With strained cells' stresses (r²SCAN+rVV10), we obtain for Zn2SnSiAs4 (space group I-42m) (temperature: 900, bands: hse06, carriers: electrons, doping: 19) a longitudinal modulus, as AMSET was given it of 127 GPa.
Calculations on SiTe (space group P-3m1) with r²SCAN+D4 yield a volume of 33.8 Å³ per atom.
With r²SCAN, we obtain for Cu3Al13O26H10 (space group R-3m, No. 166) a density of 3.79 g/cm³, an energy above competing phases of 26 meV/atom and a cohesive energy of 5.42 eV/atom.
With r²SCAN+U, we obtain for La3Mo4O12 (space group P1) a shear modulus of 66 GPa and a Young's modulus of 176 GPa.
With r²SCAN with independent particles and PBE0's gap, where absorption reaches 1 per μm, we obtain for Ra2LuTaO6 (space group Fm-3m, No. 225) (gap: own, wavelength: 266, thickness: 500) a photon energy at which absorption reaches 1 per μm of 5.91 eV.
Calculations on molybdic anhydride (MoO3) (space group P63, No. 173) with HSE yield a volume of 12.3 Å³ per atom. In experiments on MoO3 (Pnma), the volume is 12.69 Å³/atom (diffraction).
Calculations on Mn3Si (space group Pm-3m) with r²SCAN yield a net magnetic moment of 0.39 μB per atom.
Calculations on HgAl2SiAs4 (space group P-42m) with HSE yield a computed band gap of 0.74 eV.
With r²SCAN, we obtain for Sr4In3Ga4Al3Ge13 (space group P-43n, No. 218) a shear modulus of 16 GPa and a Young's modulus of 45 GPa.
Calculations on the (13-41) facet of CoRu3Sb9Te3 (space group R3, No. 146) (spin-restricted) with r²SCAN (remark: may be polar) yield a surface energy of 0.95 J/m².
With HSE, we obtain for CdPtO3 (space group Pmma, No. 51) a computed band gap of 2.52 eV.
With Boltzmann equation in r²SCAN, we obtain for CsAlSeS (space group P21/c, No. 14) (temperature: 300) a mean lattice thermal conductivity in r2SCAN at 300 K of 0.95 W/(m K), a lattice thermal conductivity in its worst direction at 300 K by the Boltzmann equation in r2SCAN of 0.34 W/(m K), a ratio of the best direction's lattice thermal conductivity to the worst's at 300 K by the Boltzmann equation in r2SCAN of 6.11, a mean width of the phonons, as a share of their frequency, at 300 K by the Boltzmann equation in r2SCAN of 3.80 % and a share of the lattice thermal conductivity that is tunnelling between modes at 300 K by the Boltzmann equation in r2SCAN of 12.00 %.